PET-OMat-S+D3(BJ) (machine-learned potential) run on InGaP₂ (space group #156), under 1 GPa pressure finished: volume = 22.5 A^3/atom
rVV10 run on HfSn₂S₂Se₄ (space group #156) finished: volume = 25.5 A^3/atom
r2SCAN+SOC run on MgGaAl (space group Imma) finished: calculated bandgap = 0.00 eV
HSE06 hybrid DFT run on LiPbP (space group #129) finished: calculated smallest valence-to-conduction band gap at the same k-point = 0.713 eV
PET-OMat-S (machine-learned potential) run on BaIr₂Ni (space group #160) finished: frequency of the lowest Γ-point optical mode (negative values denote imaginary frequencies) = 48.99 cm⁻¹
DFT (PBEsol) run on Mg2Pt (space group I4/mcm), on the lattice of Mg2Ni finished: ρ_ph(300 K) in the ab plane = 7.255 μΩ-cm, c-axis resistivity due to electron-phonon scattering at 300 K = 10.50 μΩ-cm, electron-phonon coupling strength λ = 0.168, mean free path l_e of conduction electrons at 300 K = 20.76 nm
rVV10 run on Ge₂NiH₆ (space group #164) finished: density of states within about 0.2 eV of the Fermi energy = 0.250 states/eV per atom
DFT (PBEsol) run on Ra₂YSbO₆ (space group #225) finished: frequency of the lowest Γ-point optical mode (negative values denote imaginary frequencies) = 86.65 cm⁻¹, average high-frequency dielectric constant = 4.431, zero-frequency electronic refractive index (directional average) = 2.105, optical anisotropy Δn (n_e − n_o) = 0.000
DFT (PBEsol) run on SnPb₂SiO₈ (space group #71) finished: E_form = -1.49 eV atom⁻¹
HSE06 hybrid DFT run on Y₄RuAg₃ (space group #123) finished: density of states within about 0.2 eV of the Fermi energy = 0.557 states/eV per atom
vdW-DF2 run on LaZnAl (space group C2/m) (remark: doubtful: it includes the strain energy of another functional's geometry) finished: E_form = -0.42 eV atom⁻¹
PET-OMAD-S (machine-learned potential) run on CdZn₃O₄ (space group #215) finished: incompressibility = 132 GPa
MACE-MPA-0 (machine-learned potential) run on Li₂TaBiO₆ (space group #146) finished: E_form = -2.09 eV atom⁻¹
BEEF-vdW run on GeO₂ (germania) (space group #36) finished: volume = 11.9 A^3/atom [observed: GeO2 (P42/mnm): volume 9.20 Å³/atom (diffraction)]
PET-OMat-S (machine-learned potential) run on Sr4AsI5 (space group C2/m) (remark: without LO-TO splitting) finished: highest optical phonon frequency at Γ = 151 cm⁻¹
WC run on tetragonal PTO (space group #99), uniaxial strain ε = +0.75% along [110] finished: volume = 12.3 A^3/atom [observed: unstrained PbTiO3 (P4mm): volume 12.62 Å³/atom (298 K, diffraction)]